[PBE+D3(BJ)] In6Se3Te2S in Cm, sheet, 1 layer: calculated Eg^dir = 1.663 eV
[r2SCAN+D3(BJ)] BiSbSe₃ in R3m: calculated Eg^dir = 0.381 eV
[DFT (PBEsol)] zinc-blende ZnSe in F-43m, (1 1 0) surface plane, film thickness 8.0 Å: calculated Eg^dir = 1.901 eV; vs experiment: bulk ZnSe (F-43m): band gap 2.82 eV
[HSE06@PBE] SnGeS2 in Cm, (010) surface, 3.9 Å film: calculated Eg^dir = 2.034 eV
[HSE06@PBE] GeSi₂ in Imma, (0 1 0) surface plane, slab thickness 17.5 Å, H-passivated: calculated Eg^dir = 1.331 eV
[HSE06 hybrid DFT] 3R delafossite CuYO₂: calculated Eg^dir = 4.253 eV
[AM05] Li2PdO2 in Immm, (010) surface, 3.8 Å film: calculated Eg^dir = 1.449 eV
[DFT (PBE)] cadmium metasilicate in C2/m, (1 0 0) surface plane, film thickness 20.2 Å: calculated Eg^dir = 2.052 eV; vs experiment: bulk CdSiO3 (P21/c): band gap 5.1 eV (powder, 10 K, synchrotron UV-VUV luminescence excitation edge)
[HSE06 hybrid DFT] Ge3Si in P3m1, (11-20) surface, 10.0 Å film, hydrogen-capped: calculated Eg^dir = 1.950 eV
[PBEsol+D3] chalcopyrite copper indium telluride: calculated Eg^dir = 0.211 eV; vs experiment: band gap 0.95 eV
[SCAN] LaOF in F-43m, (110) surface, 10.2 Å film: calculated Eg^dir = 4.421 eV
[HSE06@PBE] Al₂InAs₃ in P3m1, (11-20) surface plane, film thickness 8.2 Å: calculated Eg^dir = 2.088 eV
[PBE0@PBE] magnesium tantalate in P4₂/mnm, (0 0 1) surface plane, film thickness 9.2 Å: calculated Eg^dir = 5.316 eV; vs experiment: bulk MgTa2O6 (P42/mnm): band gap 4.28 eV (absorption edge in optical transmission)
[HSE06 hybrid DFT] Al₄GaP₅ in I-4m2, (1 0 0) surface plane, film thickness 3.9 Å: calculated Eg^dir = 3.169 eV
[PBEsol+D3] AlGaS₃ in C2/m, (1 0 0) surface plane, film thickness 15.1 Å: calculated Eg^dir = 0.917 eV
[DFT-LDA] InGaMgO4 in R3m: calculated Eg^dir = 2.438 eV
[DFT (PBEsol)] SnHfO₄ in P-42₁m, (1 0 0) surface plane, film thickness 9.7 Å: calculated Eg^dir = 2.298 eV
[r2SCAN+rVV10] TiZrN₂I₂ in Pmm2: calculated Eg^dir = 0.733 eV
[PBE+D3] BiSbTe₃ in R3m, 2D sheet, 1-layer slab: calculated Eg^dir = 1.077 eV
[B3LYP] wulfenite (lead molybdate) in I4₁/a, (0 0 1) surface plane, film thickness 12.0 Å: calculated Eg^dir = 4.228 eV
[DFT (PBEsol)] AuRbI₃ in C2/m, (0 1 0) surface plane, film thickness 11.8 Å: calculated Eg^dir = 0.785 eV
[HSE06@PBE] GaInO₃ in R-3: calculated Eg^dir = 3.544 eV; vs experiment: GaInO3 (β-Ga2O3 type, C2/m): band gap 3.3 eV (approximate)
[HSE06 hybrid DFT] rutile (titanium dioxide), (0 0 1) surface plane, film thickness 7.3 Å: calculated Eg^dir = 3.285 eV; vs experiment: bulk TiO2 (rutile, P42/mnm): smallest direct gap 3.2 eV
[DFT-LDA] K₂ClI in R-3m, (11-20) surface plane, film thickness 9.1 Å: calculated Eg^dir = 3.635 eV